K2CuP in Cmcm, orthorhombic
functional: r2SCANh
calculated energy band gap: 1.9 eV

SrAg2SiS4 in I222, orthorhombic
functional: DD-r2SCANH with spin-orbit coupling
calculated energy band gap: 2.2 eV
experimental value: SrAg2SiS4 (tetragonal Ag2BaGeS4 type, I-42m): band gap 2.08 eV (powder, diffuse reflectance)

SrNiTeO6 in P312, trigonal
functional: DFT-HSE06
calculated energy band gap: 3.3 eV

Sr3(BO3)P in P63/mmc
functional: DFT-HSE06
calculated energy band gap: 2.9 eV

cadmium chromate in Cmcm, orthorhombic
functional: DFT-HSE06
calculated energy band gap: 3.5 eV

Sr2CuF6 in Cmce, orthorhombic
functional: r2SCAN+U
calculated energy band gap: 2.8 eV

Na2BeSe2 in Ibam, orthorhombic
functional: DFT-HSE06
calculated energy band gap: 3.8 eV

AsTeSe2 in P1
functional: DFT-HSE06
calculated energy band gap: 1.0 eV

BiZrO4 in P-1
functional: DFT-HSE06
calculated energy band gap: 2.3 eV

CoTi2S4 in C2/m, monoclinic
functional: DFT-r2SCAN
calculated energy band gap: 0.0 eV

SrCu2O2 in I41/amd
functional: r2SCANh
calculated energy band gap: 2.9 eV
experimental value: band gap 3.34 eV (polycrystal, spectroscopic ellipsometry)

In2V2O7 in Fd-3m, cubic
functional: DFT-HSE06
calculated energy band gap: 1.9 eV

K2GeSe3 in P-1, triclinic
functional: an optimally tuned hybrid with spin-orbit coupling
calculated energy band gap: 3.7 eV

CeY4S7 in Cm, monoclinic
functional: DFT-r2SCAN
calculated energy band gap: 0.0 eV

NaBiHf2O6 in Imm2
functional: DFT-HSE06
calculated energy band gap: 4.3 eV

CsCu2Br3 in Cmcm
functional: DFT-HSE06
calculated energy band gap: 3.1 eV
experimental value: optical gap 3.89 eV (powder, photoluminescence excitation peak at room temperature)